First-principles data

Crystal & Symmetry & Case & Functional & Result & observed \\
\hline
RhPd3La4 & No. 2 & under biaxial strain of -2% in the (001) plane & r²SCAN & maximum first-shell bond length around lanthanum 3.405 angstrom; strain perpendicular to the (001) plane 2.593 % & - \\
HgLi2SiSe4 & No. 40 & - & GGA-PBEsol & bulk modulus 35 GPa & - \\
Sn2Ti3Zr3Si & No. 189 & - & r2SCAN+SOC & formation energy from the elements -0.69 eV per atom & - \\
Ga8N2AsP3Sb2 & C2 & - & DFT-LDA & calculated minimum direct band gap 0.643 eV & - \\
Zn3Cu2Ni3 & No. 71 & under biaxial strain of +1.5% in the (001) plane & r²SCAN & cell parameter a 2.815 angstrom; b 4.140 angstrom; c-axis lattice parameter 16.27 angstrom; mass per unit volume 8.745 g/cc; average nearest-neighbor distance 2.468 angstrom; shortest Ni nearest-neighbour distance 2.446 angstrom & - \\
Cu2AgSc2 & No. 139 & - & HISS & calculated E_gap 0.00 eV & - \\
C15H10O2 & No. 2 & at 0.5 GPa & PET-OMat-S+D3(BJ) (machine-learned potential) & cell volume per atom 8.8 Å3/atom & C15H10O2 (P-1) at ambient pressure: volume = 9.78 Å³/atom (296 K, diffraction) \\
ordered MnSe0.75S0.25 & No. 215 & constrained to the Mg4Se3S lattice & HSE & net magnetic moment μ 2.50 Bohr magnetons per atom & - \\